Calculated properties

Compound  Symmetry  System  Theory  Remark  Result  experimental value
Re4S4Te3Se  R3m  -  r2SCAN  -  V/N 21.0 A^3/atom  -
trigonal Mg2PbS3  P-3m1  -  WC  -  me* 0.38 mₑ  -
orthorhombic ordered MgTe0.75Se0.25  Amm2  -  PET-OMAD-S (machine-learned potential)  -  V/N 32.8 A^3/atom  -
tetragonal GeMgS4Zn  I-4  uniaxial strain ∥ [110]: -2.4%  PBEsol  -  static dielectric constant 8.7  -
trigonal SSeSn3Te  P3m1  -  PET-OMat-S (machine-learned potential)  without LO-TO splitting  maximum zone-center phonon frequency (no LO-TO splitting) 188 cm^-1  -
tetragonal KLiSe  P4/nmm  -  PET-OMAD-S (machine-learned potential)  -  V/N 23.8 A^3/atom  volume 24.62 Å³/atom (diffraction)
tetragonal KLiMoO4  I-4  -  PBEsol  doubtful  me* 3.43 mₑ  -
monoclinic Co3FePt2  P2/m  -  EAM (force field)  -  shear modulus (VRH average) 49.57 GPa; polycrystalline Young's modulus (Hill) 137.0 GPa; isotropic Poisson ratio (VRH) 0.382; longitudinal sound speed in the polycrystalline material 4.278 km s⁻¹; transverse sound velocity vt of the polycrystalline aggregate 1.868 km s⁻¹; elastic Debye temperature θD 273.3 K  -
triclinic AgClF5SnTl  P1  -  r2SCAN  -  V/N 20.1 A^3/atom  -
Fe5Ir  Cmmm  -  HSE06  -  calculated energy band gap 0.00 eV  -
ZnY2O4  Fd-3m  -  rSCAN  -  directional harmonic mean hole mass ⟨1/mh*⟩⁻¹ 1.124 mₑ  -
orthorhombic ordered Hf0.25Zr0.75N  Pmmm  -  HSE12s  -  calculated energy band gap 0.00 eV  -
Hf3ZrRh2  P4/mmm  -  vdW-DF2  -  density of states within about 0.2 eV of the Fermi energy 0.869 states/eV per atom  -
tetragonal AgCaO4Sb  I-4  -  PBEsol+D3(BJ)  -  me* 0.47 mₑ  -
monoclinic CdPbS4Sn2  C2/m  -  PBEsol  -  shear modulus (VRH average) 25.37 GPa; polycrystalline Young's modulus (Hill) 66.42 GPa; isotropic Poisson ratio (VRH) 0.309; longitudinal sound speed in the polycrystalline material 3.883 km s⁻¹; transverse sound velocity vt of the polycrystalline aggregate 2.041 km s⁻¹  -
orthorhombic Ge2PbSi2  Imm2  -  LDA  -  V/N 23.4 A^3/atom  -
beta-tellurium(VI) oxide  -  uniaxial strain ∥ [0001]: +0.8%  PET-OMat-S (machine-learned potential)  -  E_strained − E_unstrained 0.390 meV atom⁻¹; longitudinal stress in uniaxial tension (+) or compression (−) 1.260 GPa  -
cubic Pt3Rh  Pm-3m  -  r²SCAN+SOC  -  calculated energy band gap 0.00 eV  -
monoclinic ordered GaP0.6As0.4  C2  -  LDA  -  formation energy per atom -0.39 eV atom⁻¹  -
LuSc4  I4/mmm  -  PET-OMat-S (machine-learned potential)  -  compression modulus 47 GPa  -
Ga2AlPSb2  P3m1  -  PBEsol  -  formation energy per atom -0.14 eV atom⁻¹  -
rhombohedral Mo3NbTa  R3m  -  MACE-MPA-0 (machine-learned potential)  -  compression modulus 284 GPa  -
tetragonal AgAu2In2Sn  P-4m2  (001) biaxial strain, ε = -1.5%  PBEsol  -  calculated energy band gap 0.00 eV  -
tetragonal stannic oxide (SnO2)  P4_2/nmc  -  MS-PBEl  -  calculated energy band gap 1.07 eV  SnO2 (rutile, P42/mnm): band gap 3.8 eV (powder, UV-vis-NIR diffuse reflectance)